DFT results

[PW91] SiGe in R-3m, ε_biax = +0.75% in the (0001) plane: atomic volume = 22 Å3/atom
[rev-vdW-DF2] laitakarite (Bi4Se3): atomic volume = 31 Å3/atom [measured: volume 30.08 Å³/atom (diffraction)]
[MACE-MPA-0 (machine-learned potential)] Au2GaAlS4 in I-4: atomic volume = 22 Å3/atom
[EAM (force field)] TiTaAl6 in P4/mmm, ε_biax = +0.5% in the (001) plane: atomic volume = 17 Å3/atom
[LAK] WRe in Pm-3m, at 16 GPa: atomic volume = 15 Å3/atom
[PBEsol] V6PbGe in P-6m2: atomic volume = 14 Å3/atom
[PBEsol] zirconium oxide (ZrO2) in P42/nmc, -0.75% uniaxial deformation along [110]: atomic volume = 11 Å3/atom [measured: unstrained ZrO2 (P42/nmc): volume 11.16 Å³/atom (diffraction)]
[PBE] Sc7GaN8 in C2/m: atomic volume = 11 Å3/atom
[PBEsol] tungsten phosphide (WP) in P-6m2: atomic volume = 14 Å3/atom [measured: WP (Pnma): volume 14.39 Å³/atom (diffraction)]
[LDA] nickel (Ni), magnetic moments reversed on every other (111) plane: atomic volume = 10 Å3/atom [measured: Ni (Fm-3m): volume 10.94 Å³/atom (293 K, diffraction)]
[SevenNet-0 (machine-learned potential)] Sn3SiGe4 in P3m1: atomic volume = 28 Å3/atom
[PBE] HfSnO4 in Cmmm, at 5 GPa: atomic volume = 12 Å3/atom